Calculated properties

Formula & Space group & System & Method & Remark & Result & lab value \\
\hline
MgSc$_2$O$_4$ & Cmce & - & SevenNet-0 (machine-learned potential) & - & volume 11.9 Å³ per atom & - \\
Ta$_2$V$_4$C$_3$N$_3$ & P3m1 & - & hybrid DFT (HSE06) & - & density of states within about 0.4 eV of the Fermi level 0.394 states/eV per atom & - \\
Sc$_2$InN$_3$ & Immm & - & BEEF-vdW & without LO-TO splitting & top optical phonon 533 cm⁻¹ & - \\
BaLuO$_6$Br & P312 & external pressure of 3 GPa & DFT (r2SCAN) & - & lattice constant a 5.391 Å; lattice constant c 5.409 Å; density 5.956 g/cm³; mean distance to the nearest neighbour 1.929 Å; shortest distance from O to its first shell of neighbours 1.789 Å; longest distance from O to its first shell of neighbours 1.789 Å & - \\
CaZn$_2$SO$_6$ & R-3 & - & hybrid DFT (HSE06) & - & calculated smallest direct gap 4.734 eV & - \\
BC8 Si & - & external pressure of 2 GPa & DFT (r2SCAN) & - & longitudinal speed of sound in a polycrystal 8.914 km/s; transverse speed of sound in a polycrystal 5.503 km/s; elastic Debye temperature 690.1 K & Si (Fd-3m) at ambient pressure: longitudinal speed of sound = 8.929 km/s (298 K, quasi-isotropic), transverse speed of sound = 5.34 km/s; Si (Ia-3) at ambient pressure: Debye temperature = 517 K (polycrystal, calorimetric, low-temperature heat capacity) \\
LaRh$_2$Pt$_3$ & Cmmm & - & r2SCAN+SOC & - & energy of formation -0.66 eV per atom & - \\
La$_4$Pt$_4$SbAs$_3$ & Imm2 & - & hybrid DFT (HSE06) & - & calculated band gap 0.00 eV & - \\
SnPb$_2$ZnSeTe$_3$ & Pm & - & PET-MAD-S 1.6 (machine-learned potential) & - & bulk modulus 26 GPa & - \\
Na2YAgI6 & R3 & - & MACE-MPA-0 (machine-learned potential) & - & volume 41.3 Å³ per atom & - \\
NaLiCa$_2$SbP & Pm & - & DFT-PBEsol & - & mean electron mass 0.38 electron masses & - \\
Zr$_2$Zn$_3$Al & Pmm2 & - & DFT-PBEsol & - & density of states within about 0.2 eV of the Fermi level 0.544 states/eV per atom & - \\
AgHg2InSe2S2 & Cm & - & PET-OMat-S (machine-learned potential) & - & shear modulus (Hill average) 13.97 GPa; Young's modulus (Hill average) 37.82 GPa; highest zone-centre vibration of the computed cell 263.1 cm⁻¹; energy of mixing from AgHg2InS4 and AgHg2InSe4 in the Cm structure 9.954 meV/atom; Poisson's ratio (Hill average) 0.354; longitudinal speed of sound in a polycrystal 3.139 km/s & - \\
K$_2$AgNbO$_4$ & I-4 & - & DFT-PBEsol & doubtful & hole mass (harmonic mean over directions) 5.710 m_e & - \\
In4AsBi3 & R3m & - & DFT-PBEsol & without LO-TO splitting & top optical phonon 192 cm⁻¹ & - \\
ScAlSi & I4/mmm & lattice parameters set to ScAlGe values & DFT (r2SCAN) & - & resistivity times mean free path, ρλ (along c) 14.75 10⁻¹⁶ Ω m² & - \\